First-principles data

Task: estimate the r2SCAN with HSE06 band edges result for Al_{Zr} in rhombohedral SrZr4(AsO4)6 (space group R-3, no. 148) (site 6c at 0 0 0.15, in the growth that favours it most) (remark: further charges may be stable).
Answer: defect formation energy E^f for a mid-gap Fermi level 0.65 eV

Q: What does GW (G0W0 from r2SCAN) give for tetragonal SrCu2O2 (space group I41/amd, no. 141)?
A: The calculated direct gap E_g^dir is 3.25 eV, the calculated fundamental gap including spin–orbit effects is 3.22 eV and the calculated min. direct gap (incl. SOC) is 3.22 eV.
As measured, it has an optical gap of 3.34 eV (at an unstated temperature, by spectroscopic ellipsometry, on a polycrystal) and a band gap of 3.2 eV (p-type).

Task: estimate the r2SCAN+rVV10 result for gold-197 Mössbauer spectra of tetragonal C4H12AuN (space group P4/nmm, no. 129).
Answer: quadrupole splitting (QS) at the Au site -0.02 mm/s, V_zz(Au) -0.23 ×10²¹ V/m² and Au-site field-gradient asymmetry parameter 0.00

Task: estimate the r2SCAN meta-GGA result for orthorhombic La3PtAu2 (space group Immm, no. 71).
Answer: lowest plasmon energy 2.80 eV and energy width of the transparent range above the plasmon 0.00 eV

Task: estimate the r2SCAN+rVV10 with HSE06 band edges result for Mn_{Sr} in tetragonal SrAu2S2 (space group I41/amd, no. 141) (in the growth that favours it most).
Answer: defect formation energy E^f for a mid-gap Fermi level 1.23 eV

Task: estimate the r2SCAN+rVV10 result for Y4RhBr5 (space group C2/m).
Answer: plasma energy 0.70 eV, root-mean-square Fermi velocity 1.99 ×10⁵ m/s, ρ_0λ product 216 ×10⁻¹⁶ Ω m², minimum plasma frequency 0.28 eV, highest plasma frequency ω_p in any direction 1.01 eV and resistivity–mean free path product along the best axis 113 ×10⁻¹⁶ Ω m²

Q: What does r2SCAN + SOC give for tetragonal Nb5Cr4Ru (space group P4/mmm, no. 123)?
A: The anisotropy constant K is -0.098 MJ/m³ and the magnetocrystalline anisotropy energy is -0.023 meV per magnetic atom.

Q: What does HSE06 + SOC give for orthorhombic Sr3Mo2N6 (space group Imm2, no. 44)?
A: The thermopower of the undoped material at 900 K assuming DOS-proportional scattering is -1035 uV/K.

Q: What does DD-RSH-CAM give for Sb_{Ge} in tetragonal Ca2Ge7O16 (space group P-4b2, no. 117) (site 8i at 0.07 0.19 0.49)?
A: The ε(+1/-1) − E_v is 5.37 eV and the E_c − ε(+1/-1) is 1.98 eV.

Task: estimate the r2SCAN meta-GGA result for monoclinic NiPd8Pt2 (space group C2/m, no. 12).
Answer: V_zz(Ni) 2.23 ×10²¹ V/m², Ni-site field-gradient asymmetry parameter 0.12, magnitude of e²qQ/h at the Ni site 8.75 MHz, highest ν_NQR(Ni) 4.39 MHz, V_zz(Pt) -2.98 ×10²¹ V/m² and Pt-site field-gradient asymmetry parameter 0.24

Q: What does r2SCAN meta-GGA give for Ce2Pt2Cd (space group P4/mbm)?
A: The V_zz(Pt) is 24.1 ×10²¹ V/m² and the Pt-site field-gradient asymmetry parameter is 0.58.

Q: What does r2SCAN meta-GGA give for the 197Au Mössbauer spectrum of NiPd6Au2 (space group C2/m)?
A: The quadrupole splitting (QS) at the Au site is 0.17 mm/s, the V_zz(Au) is 1.51 ×10²¹ V/m² and the Au-site field-gradient asymmetry parameter is 0.57.

Task: estimate the HSE06 hybrid DFT result for a random solid solution of Ba1.125Sr1.875GeO (space group Pnma, no. 62).
Answer: calculated band-gap energy 0.61 eV

Q: What does r2SCAN meta-GGA give for tetragonal Pd5Pt3 (space group I-4m2, no. 119)?
A: The spin wave stiffness parameter D_sw is 611 meV Å² and the exchange stiffness constant A_ex is 5.3 pJ/m.

Q: What does r2SCAN+rVV10 give for orthorhombic Pr3RuCl3 (space group Pnma, no. 62)?
A: The plasma energy is 1.33 eV, the root-mean-square Fermi velocity is 2.44 ×10⁵ m/s, the ρ_0λ product is 73.8 ×10⁻¹⁶ Ω m², the minimum plasma frequency is 0.58 eV, the highest plasma frequency ω_p in any direction is 2.14 eV and the resistivity–mean free path product along the best axis is 29.5 ×10⁻¹⁶ Ω m².

Task: estimate the r2SCAN meta-GGA result for tetragonal Y2Cu3AuGa4 (space group P-4m2, no. 115).
Answer: V_zz(Au) -7.23 ×10²¹ V/m², Au-site field-gradient asymmetry parameter 0.00, magnitude of e²qQ/h at the Au site 95.6 MHz and highest ν_NQR(Au) 47.8 MHz

Task: estimate the r2SCAN meta-GGA result for orthorhombic Ru5PtAl6 (space group Immm, no. 71).
Answer: V_zz(Pt) -4.70 ×10²¹ V/m² and Pt-site field-gradient asymmetry parameter 0.87

Q: What does r2SCAN meta-GGA give for triclinic YAg7F12 (space group P-1, no. 2)?
A: The calculated direct gap E_g^dir is 0.58 eV.

Task: estimate the r2SCAN+rVV10 with HSE06 band edges result for C_{F} in trigonal Sc2CF2 (space group P-3m1, no. 164) (remark: further charges may be stable).
Answer: ε(+2/+1) − E_v 0.80 eV

Task: estimate the HSE06 + SOC result for holes in SrLu2O4 (space group Cmcm).
Answer: thermopower at 900 K for a doping level of 1e+18 cm⁻³ 802 uV/K, thermopower at 900 K for a doping level of 1e+19 cm⁻³ 604 uV/K, thermopower at 900 K for a doping level of 1e+20 cm⁻³ 406 uV/K and thermopower at 900 K for a doping level of 1e+21 cm⁻³ 216 uV/K

Task: estimate the r2SCAN+U result for orthorhombic Sr3Cr2O7 (space group Cmce, no. 64).
Answer: maximum integrated spin magnetization within an atomic sphere 1.63 Bohr magnetons

Q: What does r2SCAN+rVV10 with HSE06 band edges give for cubic BP (110) grown on cubic IrSb3 (110)?
A: The valence band offset ΔE_v (positive if lower in IrSb3) is -1.22 eV and the conduction band offset ΔE_c (positive if lower in IrSb3) is 0.03 eV.

Q: What does G0W0 from r2SCAN, plus r2SCAN's shift by spin-orbit coupling give for sperrylite (PtAs2) (on the r2SCAN structure)?
A: The calculated direct gap E_g^dir is 1.16 eV.

Task: estimate the r2SCAN meta-GGA result for hexagonal AgAuZn6 (space group P-6m2, no. 187).
Answer: V_zz(Au) -3.36 ×10²¹ V/m², Au-site field-gradient asymmetry parameter 0.00, magnitude of e²qQ/h at the Au site 44.5 MHz and highest ν_NQR(Au) 22.2 MHz

Q: What does r2SCAN+rVV10 with HSE06 band edges give for orthorhombic MoO3 (100) grown on cubic PoO2 (110) (remark: this method missed its lab check)?
A: The conduction band offset ΔE_c (positive if lower in PoO2) is -1.07 eV.

Q: What does r2SCAN with HSE06 band edges give for V_{O} in tetragonal CaCrO4 (space group I41/amd, no. 141) (remark: further charges may be stable)?
A: The number of unpaired spins in charge state +2 is 0.00.

Q: What does HSE06 hybrid DFT give for V_{Si} in Si (remark: In silicon the first supercell misses the pairing of the vacancy's bonds. The larger one starts from its structures, and may miss that too, so +1 can come out stable, which it isn't)?
A: The acceptor ionization energy (0/-1) is 0.79 eV and the E_c − ε(0/-1) is 0.36 eV.

Task: estimate the r2SCAN+rVV10 result for orthorhombic Rb2AuBi (space group Cmcm, no. 63).
Answer: magnitude of e²qQ/h at the Au site 589 MHz and highest ν_NQR(Au) 295 MHz

Q: What does r2SCAN meta-GGA give for tetragonal Ba2Pt4AuAs3 (space group P-4m2, no. 115)?
A: The magnitude of e²qQ/h at the Au site is 128 MHz and the highest ν_NQR(Au) is 63.9 MHz.

Task: estimate the r2SCAN with HSE06 band edges result for O_{i} in monazite-type BiPO4 (in the growth that favours it most).
Answer: charge-state +2 formation energy (E_F at the VB maximum) 0.92 eV

Task: estimate the r2SCAN+rVV10 with HSE06 band edges result for I41/a SrWO4(001) on P4/nmm BiOF(001) (remark: this method missed its lab check).
Answer: conduction band offset ΔE_c (positive if lower in BiOF) 1.46 eV

Q: What does r2SCAN+U give for BiW4O12 (space group Fmmm)?
A: The Bi 6s partial density of states at the Fermi level per eV per Bi atom is 0.00, the Bi 6p partial density of states at the Fermi level per eV per Bi atom is 0.006, the W 5d partial density of states at the Fermi level per eV per W atom is 0.38 and the O 2p partial density of states at the Fermi level per eV per O atom is 0.024.